Calculated properties

MgZnO₂ (1 0 0) in Pmn2₁, 6.5 Å thick; HSE06@PBE; computed E_gap: 4.0 eV; vs observed: MgZnO2 (alloy, P63mc): band gap = 4.5 eV (film)